Calculated properties

bonshtedtite (sodium iron carbonophosphate) / r2SCAN+U / net magnetic moment 0.00 μB per atom
alumina [Pbcn] / r2SCANh / net magnetic moment 0.00 μB per atom
YFeAl [Imma] / r²SCAN (remark: the magnetic order is undecided) / largest atomic moment 2.76 μB / magnetisation 0.00 T / size of the spin polarisation at Fermi level 0.00 % / lead of parallel spins over the best other order -4 meV per magnetic atom [experiment: YFeAl (MgZn2 type, P63/mmc): saturation moment per atom = 0.033 μB]
GeSb4Se4 [P-3m1] / r2SCAN+rVV10 / volume 27.2 Å³ per atom
Fe4Li8O11 [P1] / r2SCAN+U / shear modulus 61 GPa / Young's modulus 151 GPa
GaMg2SbN4 [Pc] / a learned potential, quasi-harmonic to first order, on a structure that the potential relaxed and DFT didn't / mean linear thermal expansion at 300 K by a learned potential 4.5 10⁻⁶/K / mean linear thermal expansion from 300 to 1000 K by a learned potential 6.2 10⁻⁶/K / mean Grüneisen parameter at 300 K by a learned potential 0.83 / thermal pressure coefficient at 300 K by a learned potential 1.89 MPa/K
V2Cs4O7 [C2/m] / r2SCAN+U / net magnetic moment 0.00 μB per atom
CoTa2B2 [Immm], (103) face / r²SCAN / surface energy 3.53 J/m²
PbSr4O6 [R-3c] / r²SCAN / calculated band gap 2.60 eV
vanadium monosulfide [P6_3/mmc] / r²SCAN / volume 15.7 Å³ per atom [experiment: volume = 14.21 Å³/atom (diffraction)]
lithium scandium tetrafluoride [Pbcn] / r²SCAN / volume 11.1 Å³ per atom
AgPbF6 [P-1] / r²SCAN / bulk modulus 21 GPa
B20 manganese monosilicide [P2_13], double counting: fixed, bands: r2scan, kelvin: 300 / r2SCAN+DMFT at 300 K with a fixed double counting, paramagnetic / paramagnet's gap by DMFT 0.0 eV / paramagnet's largest lasting local moment along one axis by DMFT 0.43 μB / largest instantaneous local moment along one axis by DMFT 1.93 μB [experiment: band gap = 0 eV (a metal, no gap)]
cobalt pyrophosphate [C2/m] / r2SCAN+U+rVV10 / shear modulus 60 GPa / Young's modulus 159 GPa
SnRuAu2 [P4/mmm] / r²SCAN / shear modulus 52.6 GPa / Young's modulus 143 GPa
IrB3 [P6_3/mmc], (10-10) face / r²SCAN / surface energy 1.62 J/m²